* orthorhombic OsB2, (010) biaxial strain, ε = -1.2%: r²SCAN calculated band-gap energy 0.00 eV [lab value: unstrained OsB2 (orthorhombic, Pmmn): band gap = 0 eV (metallic, no gap)]
* B2AsSb (P-4m2, #115), under 4 GPa pressure: PBE0 calculated band-gap energy 2.07 eV
* NaNCO (R3m, #160): HSEsol calculated band-gap energy 5.89 eV
* wurtzite AlN (P63mc, #186), (0001) biaxial strain, ε = -1%: r²SCAN calculated band-gap energy 5.11 eV [lab value: unstrained AlN (wurtzite, P63mc): band gap = 6.2 eV (300 K, direct)]
* 3C-SiC (F-43m): revPBE+D3(BJ) calculated band-gap energy 1.34 eV [lab value: band gap = 2.2 eV (β (cubic, diamond-type))]
* Nb2AsP (P-6m2, #187): WC calculated band-gap energy 0.00 eV
* ScAlN2 (P4/mmm, #123): PBE0 calculated band-gap energy 2.48 eV
* anatase TiO2 (I41/amd), -1% biaxial strain in the (001) plane: GW (G0W0@PBE) calculated band-gap energy 3.73 eV [lab value: unstrained TiO2 (anatase, I41/amd): band gap = 3.2 eV (bulk value)]
* zinc-blende InP (F-43m): GGA-PBE calculated band-gap energy 0.67 eV [lab value: band gap = 1.35 eV (300 K)]
* SrTl (Pm-3m): GGA-PBE calculated band-gap energy 0.00 eV
* B3 AlSb, under 1 GPa pressure: PBE0 calculated band-gap energy 2.51 eV [lab value: AlSb (F-43m) at ambient pressure: band gap = 1.6 eV]
* half-Heusler TiCoSb, (001) biaxial strain, ε = +1.2%: LDA calculated band-gap energy 1.05 eV
* β-Li3N: HSE06@PBE calculated band-gap energy 2.33 eV [lab value: Li3N (P6/mmm): band gap = 2.2 eV (300 K)]
* YSeH (P-6m2, #187), uniaxial [11-20] strain of +1.6%: GGA-PBEsol calculated band-gap energy 1.27 eV
* Li3Sb (Fm-3m, #225), uniaxial [110] strain of -1.6%: PBE0@PBE calculated band-gap energy 1.78 eV [lab value: unstrained Li3Sb (β, Fm-3m): band gap = 1.25 eV]
* Al2PAs (P-4m2), +4.5% biaxial strain in the (001) plane: mBJ calculated band-gap energy 1.78 eV
* TiCd (P4/nmm, #129), (001) biaxial strain, ε = +3%: GGA-PBEsol calculated band-gap energy 0.00 eV
* villiaumite (NaF): PW91 calculated band-gap energy 6.32 eV [lab value: band gap = 11.5 eV]
* rocksalt NaBr: GW (G0W0@PBE) calculated band-gap energy 6.76 eV [lab value: band gap = 7.1 eV]
* zincblende BP, under 4 GPa pressure: GGA-PBEsol calculated band-gap energy 1.08 eV [lab value: BP (adamantine, F-43m) at ambient pressure: band gap = 2.0 eV (300 K)]
* GaAlN2 (R3m, #160), (0001) biaxial strain, ε = +0.8%: PBE0@PBE calculated band-gap energy 4.58 eV
* löllingite (FeAs2): GW (G0W0@PBEsol) calculated band-gap energy 0.45 eV [lab value: band gap = 0.22 eV (marcasite/loellingite type, thermal gap, from slope Eg/2kT, intrinsic above 170 K, resistivity vs temperature)]
* ZrSiC2 (R3m, #160), uniaxial [0001] strain of +0.75%: GW (G0W0@PBEsol) calculated band-gap energy 1.36 eV
* ZnTe (F-43m), -0.5% biaxial strain in the (110) plane: HSE calculated band-gap energy 2.28 eV [lab value: unstrained ZnTe (F-43m): band gap = 2.39 eV (2 K)]